Calculated properties

When ThVB4 (Pbam) is calculated with r2SCAN, the formation enthalpy is -0.72 eV/atom.

We ran r2SCAN on ordered Cs0.5Li0.5Bi (R-3m, #166) and found that its formation enthalpy is -0.36 eV/atom.

When LiAlC2N4 (Pbcn, #60) is calculated with r2SCAN, the formation enthalpy is -0.66 eV/atom.

We ran r2SCAN on AgGaSiSe4 (I-4) and found that its formation enthalpy is -0.53 eV/atom.

We ran r2SCAN on Zr3SrN4 (R-3m, #166) and found that its formation enthalpy is -1.76 eV/atom.

We ran r2SCAN on Rb5Na7Lu4F24 (P1) and found that its formation enthalpy is -3.53 eV/atom.

When BaSrTiSnO6 (F-43m) is calculated with r2SCAN+rVV10, the formation enthalpy is -3.02 eV/atom.

When InCaLi2 (Fm-3m, #225) is calculated with r2SCAN+rVV10, the formation enthalpy is -0.34 eV/atom.

When MgKC3Sb (P-3m1, #164) is calculated with r2SCAN+rVV10, the formation enthalpy is -0.25 eV/atom.

When Ni2BiTe (P-6m2) is calculated with r2SCAN, the formation enthalpy is -0.08 eV/atom.

Experimentally, Au4Sc (I4/m) has a formation enthalpy of -286.5 kJ/mol, or -0.5939 eV/atom (high-temperature direct synthesis calorimetry). When Au4Sc (I4/m, #87) is calculated with r2SCAN, the formation enthalpy is -0.58 eV/atom.

When ScTlSe2 (P-3m1, #164) is calculated with r2SCAN+rVV10, the formation enthalpy is -1.43 eV/atom.

We ran r2SCAN+rVV10 on MoK2O2S2 (C2/c, #15) and found that its formation enthalpy is -1.72 eV/atom.

When AlGaSeS2 (Imm2, #44) is calculated with HSE06+D3, the formation enthalpy is -0.93 eV/atom.

When CsYCdSe3 (Cmcm) is calculated with r2SCAN, the formation enthalpy is -1.61 eV/atom.

We ran r2SCAN+D4 on Al2BiTe2 (R-3m, #166) and found that its formation enthalpy is -0.33 eV/atom.

When AlRhCa2 (R3m, #160) is calculated with r2SCAN, the formation enthalpy is -0.50 eV/atom.

Experiment gives SnO (P4/nmm) a formation enthalpy of -1.481 eV/atom (298 K). We ran r2SCAN+rVV10 on SnO (Pmn21) and found that its formation enthalpy is -1.33 eV/atom.

When Tl12PdLa4 (P4/mmm, #123) is calculated with r2SCAN, the formation enthalpy is -0.41 eV/atom.

We ran r2SCAN on ZnNb5Zr2 (P4mm, #99) and found that its formation enthalpy is -0.03 eV/atom.

When MoCuGa4 (I4/mmm) is calculated with r2SCAN, the formation enthalpy is -0.20 eV/atom.

When NbCsO2F2 (P31m, #157) is calculated with r2SCAN, the formation enthalpy is -3.14 eV/atom.

When Pd2MgAs (Fm-3m, #225) is calculated with r2SCAN, the formation enthalpy is -0.49 eV/atom.

We ran r2SCAN on ordered Ga0.5Al1.5O3 (Pna21, #33) (without spin polarization) and found that its formation enthalpy is -2.98 eV/atom.